DFT results

compound, symmetry, case, method, remark, result, experiment
Cu2FeAl, Fm-3m, -, AM05, not the ground state, magnetization M 0.6 μB/atom, -
Lu6Se5, C2/m, on the lattice of Sc6Se5, AM05, -, density of electronic states g(E) within roughly 0.4 eV on either side of the Fermi level 0.476 states/eV per atom, -
Cd₆SSeTe₄, "P3m1, #156", -, SCAN, -, formation energy per atom -0.5 eV atom⁻¹, -
BaGa₂B₂O₇, "Cmcm, #63", biaxially strained by -4.5% in the (001) plane, r2SCAN, -, V/N 12 Å³ per atom, unstrained BaGa2B2O7 (Cmcm): volume = 12.36 Å³/atom (diffraction)
BaSrPb2Te4, P2/m, -, HSE06, -, calculated Eg 2.1 eV, -
Sn3PbO8, Pm, "+2% biaxial strain in the (001) plane, other dimensions held", PBEsol, -, calculated Eg 0.3 eV, -
Mg₄CdHgSe₆, "P1, #1", -, PBEsol, -, formation energy per atom -0.9 eV atom⁻¹, -
B19 TiPt, -, "under uniaxial strain of +4.5% in the [010] direction, other dimensions fixed", PBEsol, -, optical reflectance for 589 nm light 49.89 %; refractive index at 589 nm 3.457; Im(ñ) at 589 nm 2.780; refractive index at 193 nm 1.384; Im(ñ) at 193 nm 2.448, -
Co₃Si, "Pm3̄m, #221", ferromagnetic, HSE12s, -, density of electronic states g(E) within roughly 0.4 eV on either side of the Fermi level 0.188 states/eV per atom; degree of spin polarisation around EF 30.88 %; maximum atom-resolved spin moment 1.725 Bohr magnetons, -
NaNCO, R3m, at 8 GPa, HSE06@PBE, -, calculated Eg (direct) 6.320 eV, -
cubic Fe₃O₄, -, under uniaxial strain of -1% in the [110] direction, HSE06, -, calculated Eg 0.0 eV, -
Co₄AgCu, "Amm2, #38", -, BLYP, -, density of electronic states g(E) within roughly 0.2 eV on either side of the Fermi level 1.070 states/eV per atom; degree of spin polarisation around EF -71.97 %; maximum atom-resolved spin moment 1.669 Bohr magnetons, -
Zn₄S₃Te, "R3m, #160", -, HSE06, -, V/N 22 Å³ per atom, -
WCo₅, "Amm2, #38", at the lattice parameters of WIr₅, r2SCAN, -, mean nearest-neighbour distance 2.532 Å; average nearest-neighbor distance at the 12-coordinate Co site 2.747 Å, -
K₂Au₂ZrTe₄, "P2, #3", "C222 configuration, 50% heteroatomic pairs", WC, doubtful: it includes the strain energy of another functional's geometry, energy relative to the C222 ordering with 100% unlike pairs 88.49 meV atom⁻¹, -
Sr₂YSbO₆, "P2₁/c, #14", at a pressure of 8 GPa, PBEsol, -, electron effective mass 0.53 m_0, -